Computed values

[PBEsol] Ti₃VSi₄ (#47), biaxially strained by -0.5% in the (001) plane: volume = 13.7 Å³/atom
[LDA] Bi₆YNa (#123), P = 3 GPa: density of states within about 0.2 eV of the Fermi level = 0.462 states/eV per atom
[r2SCAN] Cr₄Sb₂O₉ (#55): magnetic moment = 0.80 μB/atom
[PBE+D3] vacancy-ordered double perovskite rubidium hexachlorostannate: formation energy = -1.68 eV/atom [observed: formation enthalpy -1529 kJ/mol (powder, 298 K, solution calorimetry)]
[PBEsol] NbTaLu₂O₈ (#71): volume = 12.7 Å³/atom
[PET-OMAD-S (machine-learned potential)] Ga4PN3 (P-43m), on the lattice of Al4PN3: longitudinal speed of sound in a polycrystal = 7.005 km/s, transverse speed of sound in a polycrystal = 3.666 km/s, elastic Debye temperature = 524.0 K
[PBE] Pb₂GaHg₂Pt (#166), +4.5% shear deformation between [0001] and [11-20]: calculated band gap = 0.00 eV
[PBEsol] Ga₃In₂Hf₃ (#187): calculated band gap = 0.00 eV
[MACE-MPA-0 (machine-learned potential)] FeHfNO (#160): lowest optical phonon at the zone centre (negative if imaginary) = 82.17 cm⁻¹
[HSE06] Al2PAs (F-43m): calculated band gap = 2.11 eV
[LDA] hafnium germanate (HfGeO₄) (#65): calculated band gap = 1.57 eV
[PBE] ZnNiNb₃ (#107), [100] axis strained uniaxially by +0.8%: lattice constant c = 14.71 Å, density = 8.356 g/cm³, mean distance to the nearest neighbour = 2.722 Å, shortest distance from Ni to its first shell of neighbours = 2.661 Å, longest distance from Ni to its first shell of neighbours = 3.318 Å, mean transverse strain = -0.298 %
[PBE] potassium sulfide (K₂S) (#225): lattice constant a = 7.435 Å, density = 1.782 g/cm³, mean distance to the nearest neighbour = 3.220 Å [observed: a = 7.39 Å (fluorite, X-ray diffraction), density 1.805 g/cm³ (C1 (antifluorite))]
[revPBE] TiHfSiGeTe₈, ultrathin sheet (remark: doubtful): electron affinity = 4.00 eV
[HSE06@PBE] Cd3AlGaSnO8 (Cm): calculated smallest direct gap = 2.127 eV
[PBEsol] Al₃Ga₂InN₆ (#8), [100] axis strained uniaxially by +1.5%: longest distance from Ga to its first shell of neighbours = 1.981 Å, mean transverse strain = -0.378 %